{"compound": "GaB₄As₃PSb", "space_group": "#1", "method": "PBEsol+D3", "calculated bandgap [eV]": 0.97}
{"compound": "W₄Nb₃Mo", "space_group": "#8", "system": "(001) biaxial strain, ε = +1.5%", "method": "HSE06", "calculated bandgap [eV]": 0.00}
{"compound": "Ca₃ZnO₄", "space_group": "#221", "method": "AM05", "E_form [eV atom⁻¹]": -2.61}
{"compound": "Bi₂VSbO₈", "space_group": "#82", "method": "PBEsol", "remark": "doubtful: two programs disagree under PBEsol", "average electron effective mass [m_0]": 2.76}
{"compound": "Mo₂GaC MAX phase", "system": "(0001) biaxial strain, ε = +2%", "method": "LDA (VWN)", "DOS within ~0.2 eV of EF [states/eV per atom]": 0.584}
{"compound": "Sn3Si2C3", "space_group": "Fmm2", "method": "r2SCAN", "crystal density [g/cc]": 5.271, "mean NN distance [angstrom]": 2.037, "a-axis length [angstrom]": 6.310, "unit cell dimension b [angstrom]": 7.370, "lattice parameter c [angstrom]": 12.15, "mean distance d_avg of the 4 nearest atoms from the Sn site [angstrom]": 2.595}
{"compound": "Rb4TeSe", "space_group": "P4/mmm", "method": "r2SCAN", "average electron effective mass [m_0]": 0.33}
{"compound": "PtAu₅", "space_group": "#12", "system": "at 4 gigapascals", "method": "r2SCAN", "a-axis length [angstrom]": 9.499, "unit cell dimension b [angstrom]": 2.919, "lattice parameter c [angstrom]": 7.985, "crystal density [g/cc]": 19.52, "mean NN distance [angstrom]": 2.836, "minimum first-shell coordination distance d_min of Pt [angstrom]": 2.826}
{"compound": "Sr₂TlInBr₅Cl", "space_group": "#1", "method": "GW (G₀W₀@PBEsol)", "calculated lowest direct band-gap energy E_dir [eV]": 5.423}
{"compound": "Li₅Ag", "space_group": "#189", "method": "HSE06", "volume [A^3/atom]": 18.1}
{"compound": "CoMoN2", "space_group": "P63mc", "method": "r2SCAN", "DOS within ~0.2 eV of EF [states/eV per atom]": 0.283, "spin polarization around the Fermi energy [%]": -47.64, "maximum spin magnetic moment on a single atom [μ_B]": 2.214}
{"compound": "germania", "space_group": "#87", "method": "PBEsol", "remark": "without LO-TO splitting", "highest phonon wavenumber at q = 0 (without LO–TO splitting) [cm-1]": 799, "measured": "GeO2 (rutile, P42/mnm): highest zone-centre phonon 870 cm⁻¹ (single crystal, nonpolarized backscattering Raman)"}
{"compound": "germanium selenide", "space_group": "#62", "system": "fixed SnSe cell", "method": "r2SCAN", "calculated bandgap [eV]": 1.33, "measured": "unstrained GeSe (orthorhombic): band gap 1.2 eV (approximate value)"}
{"compound": "chalcopyrite cadmium germanium arsenide", "method": "r2SCAN", "remark": "without LO-TO splitting", "highest phonon wavenumber at q = 0 (without LO–TO splitting) [cm-1]": 262, "measured": "highest zone-centre phonon 273.7 cm⁻¹ (room-temperature micro-Raman)"}
{"compound": "PbSnS₃", "space_group": "#12", "method": "vdW-DF-cx", "E_form [eV atom⁻¹]": -0.58}
{"compound": "GdYIr3Ga", "space_group": "R3m", "system": "at 12 GPa", "method": "PBEsol", "a-axis length [angstrom]": 5.402, "lattice parameter c [angstrom]": 11.79, "crystal density [g/cc]": 14.92, "mean NN distance [angstrom]": 2.642, "minimum first-shell coordination distance d_min of Y [angstrom]": 2.913, "maximum distance from Y to its first-shell neighbors [angstrom]": 3.270}
{"compound": "NiPt₅Co₂", "space_group": "#139", "method": "EAM (force field)", "bulk modulus [GPa]": 252}
{"compound": "D022 titanium trialuminide", "method": "PET-OMAD-S (machine-learned potential)", "elastic stiffness constant C44 [GPa]": 89.55, "Poisson's ratio from the Hill-averaged bulk and shear moduli": 0.177, "polycrystalline longitudinal elastic wave velocity vl [km/s]": 7.835, "shear sound speed (polycrystalline) [km/s]": 4.909, "θD from elastic constants [K]": 644.2, "measured": "C44 92 GPa (tetragonal, single crystal), Poisson's ratio 0.18, Debye temperature 681 K (single crystal, 295 K, from elastic constants, ultrasonic velocities)"}
{"compound": "K2VMnF6", "space_group": "Fm-3m", "method": "r2SCAN", "lowest zone-center optical phonon frequency (negative if imaginary) [cm-1]": -42.20}
{"compound": "Zn₄S₂SeTe", "space_group": "#121", "method": "PBEsol", "remark": "without LO-TO splitting", "highest phonon wavenumber at q = 0 (without LO–TO splitting) [cm-1]": 294}
{"compound": "Ca₂Au₂AsP", "space_group": "#156", "system": "[0001]–[112̄0] shear strain: +5.4%", "method": "PET-MAD-S 1.6 (machine-learned potential)", "lowest zone-center optical phonon frequency (negative if imaginary) [cm-1]": 38.56}
{"compound": "CaZnAl", "space_group": "#129", "method": "PET-OMAD-S (machine-learned potential)", "E_form [eV atom⁻¹]": -0.26}
{"compound": "AuGaO₂", "space_group": "#194", "method": "r2SCAN", "remark": "doubtful", "lowest zone-center optical phonon frequency (negative if imaginary) [cm-1]": 47.54}
{"compound": "Ag₄Au₂TaNbSe₈", "space_group": "#115", "method": "PET-MAD-S 1.6 (machine-learned potential)", "elastic stiffness constant C44 [GPa]": 9.48, "maximum zone-centre vibrational frequency of the computational cell [cm-1]": 282.9, "Poisson's ratio from the Hill-averaged bulk and shear moduli": 0.267, "polycrystalline longitudinal elastic wave velocity vl [km/s]": 2.636, "shear sound speed (polycrystalline) [km/s]": 1.485, "θD from elastic constants [K]": 159.7}